crystal; symmetry; system; theory; remark; result; measured
rhombohedral Ge3Si3N8; R-3m; (0001) plane strained biaxially by +1%; PBE; -; strain along the (0001) plane normal -0.257 %; -
orthorhombic TiNbMo2; Imm2; -0.8% strain applied along the [100] axis; PET-OMat-S (machine-learned potential); -; "strain energy Es 0.733 meV per atom; uniaxial stress σ (positive in tension) -1.770 GPa"; -
cubic MgZnIn4O8; F-43m; -; MACE-MPA-0+D3(BJ) (machine-learned potential); without LO-TO splitting; highest-frequency Γ mode without LO–TO splitting 579 cm⁻¹; -
trigonal In2Ga5AlP8; P3m1; +3% strain applied along the [1-100] axis; PBEsol; -; average lateral strain -0.670 %; -
AlGa3N4; Cm; +1.5% shear strain between [001] and [010]; GLLB-SC; -; calculated Eg^dir 4.097 eV; AlGa3N4 (alloy, P63mc): band gap 3.95 eV (film, 106 nm, 300 K, spectroscopic ellipsometry)
tetragonal NbZrO4; P-4m2; -; revPBE; -; D(E) averaged from about 0.2 eV below to about 0.2 eV above EF 0.648 states/eV per atom; -
trigonal Mg2PBr; P3m1; (0001) plane strained biaxially by -1.2%; PBE; -; calculated Eg^dir 1.751 eV; -
trigonal NbSi7C8; P3m1; -; PBEsol; -; "a 3.103 Å; c-axis length 20.70 Å; crystal density 3.710 g cm⁻³; mean nearest-neighbour distance 1.901 Å"; -